First-principles data

Within HSE03, KLiWO4 (I-4) is found to have a theoretical band gap of 6.16 eV.

Within HSE06, LiAg3La4 (Pmm2) is found to have a theoretical band gap of 0.00 eV.

Within HSE06, Ba2AuCuAs2 (P-6m2) is found to have a theoretical band gap of 0.00 eV.

Within r²SCAN, Al2W5CN2 (R-3m) is found to have a theoretical band gap of 0.00 eV.

Within PBEsol, In5AlN4P2 (P3m1) (-1% uniaxial strain along [11-20]) is found to have a theoretical band gap of 0.00 eV.

Within optB88-vdW+U, Bi3AgO6 (P2/m) is found to have a theoretical band gap of 0.66 eV.

GaSb2Se (R3m) was studied in vdW-DF-cx, where its theoretical band gap equals 0.00 eV.

PbSO3 (P21/m) (+2.4% shear strain between [010] and [100]) was studied in HSE06@PBE, where its theoretical band gap equals 4.36 eV.

Within WC, LuSiNO2 (Imma) is found to have a theoretical band gap of 2.18 eV.

WHfS2Te2 (P-3m1) (-1.5% biaxial strain in the (0001) plane, other dimensions held) was studied in HSE06+D3(BJ), where its theoretical band gap equals 0.00 eV.

Sm4SbSe3 (I4/mmm) ((001) in-plane biaxial strain of -1%) was studied in HISS, where its theoretical band gap equals 0.00 eV.

Within r²SCAN, CoAlF6 (R-3) is found to have a theoretical band gap of 0.00 eV.

Within r²SCAN, FeYC2 (P4/nmm) (at the lattice parameters of LuFeC2) is found to have a theoretical band gap of 0.00 eV.

Within HSE06, IrCo3Ag4Te8 (R-3m) ((0001) in-plane biaxial strain of -3%) is found to have a theoretical band gap of 0.00 eV.

Within HSE06, AlAg2Ti (Fm-3m) (at the lattice parameters of TiCu2Al) is found to have a theoretical band gap of 0.00 eV.

VTiO4 (Pmn21) (at the lattice parameters of VWO4) was studied in HISS (remark: doubtful), where its theoretical band gap equals 2.91 eV.

GaAl3Y4O12 (P-1) was studied in HSE06, where its theoretical band gap equals 7.38 eV.

V2HfN3 (P21/m) was studied in r²SCAN, where its theoretical band gap equals 0.00 eV.

Within vdW-DF-C09, InN (F-43m) is found to have a theoretical band gap of 0.00 eV. As measured, it has a band gap of 0.61 eV (zincblende, direct).

La2Rh4PdAs3 (P-4m2) was studied in HSE06, where its theoretical band gap equals 0.00 eV.

Within rSCAN, Al6In2Sb5As3 (P3m1) (remark: doubtful: the gap is so narrow that the bands may be crossed or inverted) is found to have a theoretical band gap of 0.12 eV.

Within HSE06, Pb2STe (R-3m) is found to have a theoretical band gap of 1.02 eV.

Within r²SCAN+D3(BJ), VW3Se8 (Pmm2) (-1% biaxial strain in the (010) plane) is found to have a theoretical band gap of 0.00 eV.

vacancy-ordered double perovskite Cs2TeCl6 (Fm-3m) was studied in DD-r²SCANH, where its theoretical band gap equals 4.75 eV. Experiment gives it an optical gap of 2.51 eV (powder, optical absorption edge).

Within HSE06, Al5PAs4 (R-3m) (uniaxially strained by +2.4% along [0001]) is found to have a theoretical band gap of 0.00 eV.

Within MS0, Pt2Ru5Si2Ge2 (P3m1) is found to have a theoretical band gap of 0.00 eV.

Within HSEsol, GeSiCSn (I212121) (uniaxially strained by +1% along [010]) is found to have a theoretical band gap of 0.99 eV.

HgZnCuBSe4 (I-4) (uniaxially strained by +1% along [100]) was studied in HSE06, where its theoretical band gap equals 1.27 eV.

cadmium(II) sulfide (CdS) (R3m) (+3% [1-100] uniaxial strain, lateral dimensions fixed) was studied in TASK, where its theoretical band gap equals 2.58 eV. When unstrained CdS (wurtzite, P63mc) is measured, the band gap is 2.45 eV (direct).

Within optPBE-vdW, In2Al4As3P3 (P3m1) (+1.5% biaxial strain in the (0001) plane, other dimensions held) is found to have a theoretical band gap of 0.95 eV.

Within HSE06, NaSnSb (P63mc) (on the lattice of NaGeSb) is found to have a theoretical band gap of 0.40 eV.

Cu2IrBa (R-3m) was studied in r²SCAN+rVV10, where its theoretical band gap equals 0.00 eV.